Simulation summary

Calculations on Mg3CoCr8F48 (P-1) with r²SCAN+U+rVV10 yield a volume of 11.7 Å³ per atom.
When Fe3 Sn1 (P63/mmc) is measured, the volume is 13.98 Å³/atom (diffraction). With DFT (PBEsol), we obtain for hexagonal Fe3 Sn1 (P6_3/mmc) a volume of 13.2 Å³ per atom.
With DFT (PBEsol), we obtain for tetragonal S1 Se1 Zn2 (P-4m2) a volume of 20.7 Å³ per atom.
Calculations on Mn6SbO12 (R-3) with DFT (r2SCAN) yield a volume of 10.4 Å³ per atom.
When CuC3N3H4Cl (P-1) is measured, the volume is 11.39 Å³/atom (203 K, diffraction). Calculations on triclinic CuC3N3H4Cl (P-1) with r²SCAN+rVV10 yield a volume of 10.7 Å³ per atom.
With DFT (r2SCAN), we obtain for orthorhombic Co12 H1 Si18 (Amm2) (spin-paired calculation) a volume of 12.2 Å³ per atom.
Measurements on TaB2 (P6/mmm) find a volume of 8.98 Å³/atom (diffraction). Calculations on hexagonal TaB2 (spin-paired calculation) with DFT (r2SCAN) yield a volume of 9.1 Å³ per atom.
Calculations on tetragonal S1 Se1 Ta4 (P4/nmm) with rev-vdW-DF2 yield a volume of 17.9 Å³ per atom.
As measured, O8 Ta2 Zn3 (C2/c) has a volume of 12.26 Å³/atom (diffraction). Calculations on monoclinic O8 Ta2 Zn3 (C2/c) with hybrid DFT (HSE06) yield a volume of 12.4 Å³ per atom.
With r²SCAN+rVV10, we obtain for monoclinic Ag3 Sn2 Te4 (C2/c) a volume of 27.8 Å³ per atom.
In the lab, KCrO2 (R-3m) shows a volume of 11.97 Å³/atom (diffraction). With r²SCAN+rVV10, we obtain for KCrO2 (P63/mmc) a volume of 11.8 Å³ per atom.
With DFT (r2SCAN), we obtain for TiRh18Zn10B8 (P4/mbm) a volume of 12.2 Å³ per atom.